DFT results

DFT (r2SCAN) predicts that scheelite-type PbWO4 (I41/a) has a V/N of 15.1 A^3/atom. When PbWO4 (I41/a) is measured, the volume is 14.89 Å³/atom (diffraction).